Within HSE06 hybrid DFT, RbBiNiCl6 in P312 is found to have a calculated VBM–CBM gap of 4.1 eV.

Within HSE06 hybrid DFT, tetragonal Li2CuScO4 in I-4m2 is found to have a calculated VBM–CBM gap of 1.9 eV.

Within HSE06 hybrid DFT, SrBi5O9 in P1 is found to have a calculated VBM–CBM gap of 1.6 eV.

orthorhombic CrTaO4 in Cmmm was studied in HSE06 hybrid DFT, where its calculated VBM–CBM gap equals 2.7 eV. As measured, CrTaO4 (alloy, P42/mnm) has a band gap of 2.82 eV (UV-vis diffuse reflectance).

Within r2SCAN meta-GGA, tetragonal SmTbO2Te in I4mm (remark: 4f levels left out) is found to have a calculated VBM–CBM gap of 1.7 eV.

tetragonal C24H28LiN8PrS4 in I-4 was studied in HSE06 hybrid DFT (remark: 4f levels left out), where its calculated VBM–CBM gap equals 3.3 eV.

monoclinic Sr2Fe2Si2C in C2/m was studied in r2SCAN meta-GGA, where its calculated VBM–CBM gap equals 0.0 eV.

Within HSE06 hybrid DFT, orthorhombic Li2CaRuF8 in Cmmm is found to have a calculated VBM–CBM gap of 3.0 eV.

Cs2Pu3Se6 in C2/m was studied in HSE06 hybrid DFT, where its calculated VBM–CBM gap equals 0.8 eV.

Zr6In2N in Fm-3m was studied in HSE06 hybrid DFT, where its calculated VBM–CBM gap equals 0.0 eV.

Within HSE06 hybrid DFT, tetragonal Ba2ZrSe4 in I4/mmm is found to have a calculated VBM–CBM gap of 0.9 eV.

Within r2SCAN meta-GGA, hexagonal LaNi2Cu3 in P6/mmm is found to have a calculated VBM–CBM gap of 0.0 eV. Experimentally, it has a band gap of 0 eV (Haucke compound, a metal, no gap).

Fr2AmBr4 in I4/mmm was studied in HSE06 hybrid DFT, where its calculated VBM–CBM gap equals 1.9 eV.

triclinic MgCo3O(PO4)3 in P-1 was studied in HSE06 hybrid DFT, where its calculated VBM–CBM gap equals 2.3 eV.

K2SiH2F4 in C2/m was studied in HSE06 hybrid DFT, where its calculated VBM–CBM gap equals 8.2 eV.

Within HSE06 hybrid DFT, monoclinic La8MgHf4O20 in Pm is found to have a calculated VBM–CBM gap of 1.5 eV.